Task: estimate the r²SCAN+D4 result for AlN.
Answer: volume 10 Å^3/atom
Experiment gives AlN (P63mc) a volume of 10.43 Å³/atom (diffraction).